{"formula": "MoSSe", "sg": "P-6m2, #187", "xc": "HSE06@PBE", "calculated band gap [eV]": 1.2, "measured": "MoSSe (Janus 1H monolayer, P3m1): optical gap = 1.75 eV (monolayer, 77 K, photoluminescence)"}
{"formula": "SbGaSe2S", "case": "free-standing 2D crystal, two layers, turned 180°, Se over S", "xc": "PBE+D3", "remark": "doubtful", "ionization energy [eV]": 5.4}
{"formula": "Y2Nb2N4SeS", "sg": "P3m1, #156", "case": "2 + 2 superlattice", "xc": "PET-MAD-S 1.6 (machine-learned potential)", "shear modulus (Hill average) [GPa]": 51.49, "Young's modulus (Hill average) [GPa]": 139.0}
{"formula": "LiTi2O3", "sg": "P-3m1, #164", "xc": "SevenNet-l3i5 (machine-learned potential)", "shear modulus (Hill average) [GPa]": 47.94, "Young's modulus (Hill average) [GPa]": 128.5, "elastic constant C11 [GPa]": 221.5, "elastic constant C12 [GPa]": 124.5, "elastic constant C13 [GPa]": 94.75, "elastic constant C33 [GPa]": 162.9}
{"formula": "BiSbSTe2", "case": "free-standing 2D crystal, two layers, parallel, Te over S", "xc": "LDA", "remark": "doubtful", "ionization energy [eV]": 6.2}
{"formula": "GeC", "case": "free-standing 2D crystal, two layers, turned 180°, C over Ge", "xc": "revTPSS", "calculated band gap [eV]": 2.0}
{"formula": "CsSnClIBr", "sg": "Pmmm, #47", "case": "1 + 1 superlattice", "xc": "r2SCAN", "remark": "doubtful: it includes the strain energy of another functional's geometry", "energy of formation [eV/atom]": -1.4}
{"formula": "TaNbAsP", "sg": "Pmm2", "case": "1 + 1 superlattice", "xc": "r2SCAN", "density of states within about 0.4 eV of the Fermi level [states/eV per atom]": 0.216}